{"compound": "MnFeNi2", "space_group": "Pmmm", "system": "-1% biaxial strain in the (001) plane", "method": "PET-OMat-S (machine-learned potential)", "remark": "doubtful: it relaxed to a cell whose proportions differ from the given one's by over 8%", "energy difference ΔE with respect to the unstrained lattice [meV per atom]": 2.135, "mean in-plane stress (negative in compression) [GPa]": -2.892}
{"compound": "In3AlN2Sb2", "space_group": "Cmm2", "system": "at 1 GPa", "method": "DFT-r2SCAN", "unit-cell edge length a [Å]": 6.736, "lattice parameter b [Å]": 8.547, "unit-cell parameter c [Å]": 6.084, "D_calc [g cm⁻³]": 6.096, "avg. NN distance r_NN [Å]": 2.223, "minimum first-shell distance around N [Å]": 1.851}
{"compound": "Pb₂HfSnO₆", "space_group": "P4/mmm, #123", "method": "revPBE", "volume [Å3/atom]": 14.6}
{"compound": "In₅Ga₂PAs₆", "space_group": "R3m, #160", "system": "(0001)-plane biaxial strain: -0.75%", "method": "DFT-PBEsol", "unit-cell edge length a [Å]": 4.169, "unit-cell parameter c [Å]": 72.47, "D_calc [g cm⁻³]": 5.453, "avg. NN distance r_NN [Å]": 2.538, "minimum first-shell distance around As [Å]": 2.450, "maximum first-shell As–neighbour separation r_max [Å]": 2.637}
{"compound": "Na₂FeO₃", "space_group": "Cmc2₁, #36", "system": "(001)-plane biaxial strain: +0.5%", "method": "PW91", "calculated band gap [eV]": 0.28}
{"compound": "C", "space_group": "Fd-3m", "method": "rev-vdW-DF2", "calculated smallest valence-to-conduction band gap at the same k-point [eV]": 5.614, "observed": "smallest direct gap = 7.3 eV (ultraviolet reflectance with Kramers-Kronig analysis)"}
{"compound": "ordered Zr₂Al₀.₅In₀.₅N", "space_group": "P-6m2, #187", "method": "DFT-r2SCAN", "formation enthalpy [eV/atom]": -1.24}
{"compound": "Ca₃InMnO₆", "space_group": "C2/c, #15", "method": "DFT-r2SCAN", "net magnetization [μB/atom]": 0.36}
{"compound": "K₂SnO₂", "space_group": "Immm, #71", "method": "AM05", "remark": "without LO-TO splitting", "highest phonon wavenumber at q = 0 (without LO–TO splitting) [cm^-1]": 333}
{"compound": "Ba₃ZrNb₂O₉", "space_group": "Cmmm, #65", "method": "DFT-PBE", "formation enthalpy [eV/atom]": -3.19}
{"compound": "lithium calcium germanate", "space_group": "I-42m, #121", "system": "-1.5% equibiaxial strain in (001), other strain components zero", "method": "r²SCAN+rVV10", "m_e* [m0]": 0.49}
{"compound": "molybdenum mononitride", "space_group": "P6₃/mmc, #194", "method": "DFT-PBEsol", "unit-cell edge length a [Å]": 2.831, "unit-cell parameter c [Å]": 11.30, "D_calc [g cm⁻³]": 9.308, "avg. NN distance r_NN [Å]": 2.146, "observed": "MoN (hexagonal): density = 9.2 g/cm³ (298 K)"}
{"compound": "wurtzite lithium bromide", "system": "-4.5% axial strain along [1-100] at fixed cross-section", "method": "DFT (LDA)", "calculated smallest valence-to-conduction band gap at the same k-point [eV]": 4.736, "observed": "unstrained LiBr (NaCl structure, Fm-3m): band gap = 7.95 eV"}
{"compound": "SbVSe4", "space_group": "P-6m2", "method": "DFT-r2SCAN", "density of states within about 0.2 eV of the Fermi energy [states/eV per atom]": 0.316, "spin polarization ratio near the Fermi energy [%]": 22.60, "maximum local spin moment [μ_B]": 1.236}
{"compound": "tin telluride", "space_group": "Cmcm, #63", "method": "rev-vdW-DF2", "D_calc [g cm⁻³]": 6.428, "avg. NN distance r_NN [Å]": 2.946, "unit-cell edge length a [Å]": 4.512, "lattice parameter b [Å]": 12.38, "unit-cell parameter c [Å]": 4.558, "avg. NN distance at the Te site (5 neighbors) [Å]": 3.156, "observed": "SnTe (Fm-3m): density = 6.48 g/cm³"}
{"compound": "LaRh₂Ge₂", "space_group": "I4/mmm, #139", "method": "DFT-PBEsol", "density of states within about 0.2 eV of the Fermi energy [states/eV per atom]": 0.528}
{"compound": "LaTiNO₂", "space_group": "Pmma, #51", "method": "DFT (LDA)", "directional harmonic mean hole mass ⟨1/m_h*⟩⁻¹ [m0]": 0.392}
{"compound": "GeSi5N8", "space_group": "Pm", "system": "+2% uniaxial strain along [010]", "method": "DFT-r2SCAN", "unit-cell edge length a [Å]": 7.630, "lattice parameter b [Å]": 2.994, "unit-cell parameter c [Å]": 7.655, "D_calc [g cm⁻³]": 3.557, "avg. NN distance r_NN [Å]": 1.739, "minimum first-shell distance around N [Å]": 1.713}
{"compound": "K₄P₃Cl₃", "space_group": "Cm, #8", "method": "PET-OMAD-S (machine-learned potential)", "remark": "doubtful: it relaxed to a cell whose proportions differ from the given one's by over 8%", "volume [Å3/atom]": 36.3}
{"compound": "chalcopyrite copper gallium sulfide", "method": "DFT-PBEsol", "unit-cell edge length a [Å]": 5.284, "unit-cell parameter c [Å]": 10.48, "D_calc [g cm⁻³]": 4.480, "avg. NN distance r_NN [Å]": 2.276, "observed": "a = 5.36 Å (298 K), density = 4.35 g/cm³ (chalcopyrite)"}
{"compound": "σ-Ta2Al", "space_group": "P42/mnm", "system": "at 5 GPa", "method": "DFT-PBEsol", "density of states within about 0.4 eV of the Fermi energy [states/eV per atom]": 0.609}
{"compound": "VPd₃", "space_group": "I4/mmm, #139", "system": "using the MnPd₃ cell parameters", "method": "DFT-PBE", "avg. NN distance r_NN [Å]": 2.747, "avg. NN distance at the V site (12 neighbors) [Å]": 2.778}
{"compound": "RuCoSi₂", "space_group": "P2₁, #4", "system": "-3% equibiaxial strain in (001), other strain components zero", "method": "MACE-MPA-0 (machine-learned potential)", "energy difference ΔE with respect to the unstrained lattice [meV per atom]": 38.73, "mean in-plane stress (negative in compression) [GPa]": -19.00}
{"compound": "CsBaClBr₂", "space_group": "P4/mmm, #123", "method": "LAK", "remark": "doubtful", "directional harmonic mean hole mass ⟨1/m_h*⟩⁻¹ [m0]": 2.277}
{"compound": "ordered Ta₀.₂₅Nb₀.₇₅Co₂", "space_group": "R3m, #160", "system": "(0001)-plane biaxial strain: +3%", "method": "DFT-PBEsol", "density of states within about 0.4 eV of the Fermi energy [states/eV per atom]": 1.575, "energy difference ΔE with respect to the unstrained lattice [meV per atom]": 33.13, "mean in-plane stress (negative in compression) [GPa]": 13.57}
{"compound": "Mg₂Ge₂N₃Cl₃", "space_group": "R3, #146", "system": "(10-10)-plane biaxial strain: +3.6%", "method": "DFT (LDA)", "remark": "doubtful", "directional harmonic mean hole mass ⟨1/m_h*⟩⁻¹ [m0]": 0.862}
{"compound": "AgCuCl₂", "space_group": "R3m, #160", "system": "at 6 GPa", "method": "DFT-PBEsol", "remark": "without LO-TO splitting", "highest phonon wavenumber at q = 0 (without LO–TO splitting) [cm^-1]": 344}
{"compound": "zinc-blende GeC", "space_group": "F-43m", "method": "GLLB-SC", "directional harmonic mean hole mass ⟨1/m_h*⟩⁻¹ [m0]": 0.342}
{"compound": "AgCuAs2S2", "space_group": "Pmn21", "system": "+1% biaxial strain in the (001) plane, other dimensions held", "method": "MACE-MPA-0 (machine-learned potential)", "energy difference ΔE with respect to the unstrained lattice [meV per atom]": 1.352, "mean in-plane stress (negative in compression) [GPa]": 0.957}
{"compound": "beta-iron monoboride", "system": "(001)-plane biaxial strain: +2%", "method": "RPBE", "density of states within about 0.2 eV of the Fermi energy [states/eV per atom]": 0.784, "spin polarization ratio near the Fermi energy [%]": -66.03, "maximum local spin moment [μ_B]": 1.293, "observed": "unstrained FeB (Pnma): ordered moment = 1.1 μB (for Fe, 4 K, magnetisation)"}
{"compound": "Tl₂CdGeTe₄", "space_group": "I-42m, #121", "method": "GLLB-SC", "calculated smallest valence-to-conduction band gap at the same k-point [eV]": 1.034}
{"compound": "CuPTe₂", "space_group": "R3m, #160", "system": "at 4 GPa", "method": "DFT-PBEsol", "density of states within about 0.2 eV of the Fermi energy [states/eV per atom]": 0.562, "mean Fermi velocity ⟨v_F⟩ [10⁵ m/s]": 6.618}